crystal & space group & case & method & remark & result & experimental value \\
\hline
Ga1 Rh1 Ru1 Ta1 & F$\bar{4}$3m & on the lattice of ZrRuRhGa & WC & - & DOS near E$_F$ (about ±0.2 eV) 0.993 states/eV per atom; mean Fermi velocity ⟨v$_F$⟩ 2.300 10⁵ m/s & - \\
B1 Ni2 & I4/mcm & at 3 GPa & DFT (PBEsol) & - & mean atomic volume 8.4 Å³/atom & B1 Ni2 (I4/mcm) at ambient pressure: volume 8.82 Å³/atom (diffraction) \\
L12 NiAu$_3$ & Pm$\bar{3}$m & - & OFR2 & - & DOS near E$_F$ (about ±0.2 eV) 0.741 states/eV per atom; total energy with respect to the P4/mmm structure 54.56 meV/atom & - \\
Zn$_2$SiO$_4$-III & Pnma & +1.5% shear strain between [001] and [010] & r2SCAN+D4 & - & theoretical band gap E$_g$ 3.40 eV & unstrained Zn2SiO4 (willemite, R-3): band gap 5.4 eV \\
Mo2 Nb1 Re1 Se8 & Pmm2 & - & rVV10 & - & DOS near E$_F$ (about ±0.4 eV) 0.471 states/eV per atom & - \\
Al1 Ca1 Ga3 & I4mm & at 4 GPa & r2SCAN+D4 & - & theoretical band gap E$_g$ 0.00 eV & - \\
Al1 Si1 Te3 & C2/m & - & DFT (LDA) & without LO-TO splitting & top zone-centre optical mode 501 1/cm & - \\
K2 Se4 Ta1 Tl1 & I$\bar{4}$2m & -1.2% biaxial strain in the (001) plane & ωB97X & - & theoretical band gap E$_g$ 7.37 eV & - \\
C2 Ca1 N2 S2 & C2/c & - & DFT (PBEsol) & - & theoretical band gap E$_g$ 3.28 eV & - \\
C1 N2 Si1 & Pmn2$_1$ & +3% biaxial strain in the (001) plane, other dimensions held & mTASK & - & theoretical lowest direct band-gap energy E$_{dir}$ 2.651 eV & - \\
Ag3 Bi1 Se4 & P$\bar{4}$3m & - & WC & - & mean atomic volume 27.4 Å³/atom & - \\
Cu1 Ga1 La1 Mg1 & F$\bar{4}$3m & - & DFT (PBEsol) & - & lowest ω$_{opt}$(Γ) (< 0 if imaginary) 88.05 1/cm; electron-phonon coupling constant λ 0.528; electronic MFP λ$_e$ (T = 300 K) 5.832 nm & - \\
YRuGa5 & P4/mmm & - & DFT (PBEsol) & - & electron-phonon resistivity at 300 K 18.5 μΩ cm & - \\
TaNb3B2C2 & Cm & - & hybrid DFT (HSE06) & - & mean atomic volume 10.8 Å³/atom & - \\
C4 Hf1 Si1 V2 & P3m1 & on the lattice of HfCr2SiC4 & HSE12 & - & DOS near E$_F$ (about ±0.2 eV) 0.264 states/eV per atom & - \\
Cu1 Li2 P1 & F$\bar{4}$3m & - & TASK & - & theoretical lowest direct band-gap energy E$_{dir}$ 2.771 eV & - \\
Zn4InGaO7 & P63/mmc & +3% uniaxial strain along [1-100] & DFT (PBEsol) & doubtful & static k value 11.5 & - \\
Br4 Cl2 Cs1 In1 Zn1 & C2 & - & hybrid DFT (HSE06) & - & theoretical band gap E$_g$ 4.23 eV & - \\
TiRhCuAl & F-43m & - & hybrid DFT (HSE06) & doubtful: it includes the strain energy of another functional's geometry & E$_f$ -0.73 eV per atom & - \\
Na2 O4 Te1 & I$\bar{4}$2m & - & DFT (LDA) & - & static k value 4.4 & - \\
As3 Ga6 P2 Sb1 & P$\bar{4}$m2 & +3% biaxial strain in the (001) plane, other dimensions held & GFN1-xTB (tight binding) & - & lowest ω$_{opt}$(Γ) (< 0 if imaginary) 37.77 1/cm & - \\
TaAu & P4/nmm & +2.4% uniaxial strain along [100] & EAM (force field) & - & strain energy E$_s$ 2.822 meV/atom; uniaxial stress σ (positive in tension) 1.877 GPa & - \\
Ca1 Cl1 I1 & C2/m & -1.5% uniaxial strain along [001] & HISS & - & theoretical lowest direct band-gap energy E$_{dir}$ 5.829 eV & - \\
Cs1 Te3 V1 & C222$_1$ & - & DFT (PBEsol) & - & mean atomic volume 32.4 Å³/atom & - \\
ordered Na$_{0.5}$Li$_{1.5}$Te & P$\bar{4}$m2 & - & RPA@r2SCAN & doubtful: it includes the strain energy of another functional's geometry & E$_f$ -1.17 eV per atom & - \\
Ga1 Ir1 Rh1 Zn1 & F$\bar{4}$3m & +1.5% biaxial strain in the (110) plane & hybrid DFT (HSE06) & - & mean atomic volume 13.7 Å³/atom & - \\
Ga1 V1 Zr1 & P4/nmm & on the lattice of ZrVSi & DFT (r2SCAN) & - & nearest-neighbor distance averaged over all atoms 2.627 Å; average of the 9 shortest interatomic distances from the Ga site 2.669 Å & - \\
Ba2 Cu1 Sn2 Zn1 & P$\bar{6}$m2 & - & PET-OMAD-S (machine-learned potential) & - & incompressibility 38 GPa & - \\
V3PdAu & Fmm2 & - & DFT (r2SCAN) & - & DOS near E$_F$ (about ±0.4 eV) 0.817 states/eV per atom; highest Gamma-point phonon wavenumber of the calculated cell 321.4 1/cm & - \\
BaSrCu2Cr2As4 & C222 & - & SevenNet-l3i5 (machine-learned potential) & - & incompressibility 54 GPa & - \\
Ta2P3 & P-6m2 & - & optPBE-vdW & - & lowest ω$_{opt}$(Γ) (< 0 if imaginary) 103.1 1/cm & - \\
Al1 Mn1 Si1 & I4mm & - & LDA+SOC & doubtful & CBM effective mass 0.96 m_e & - \\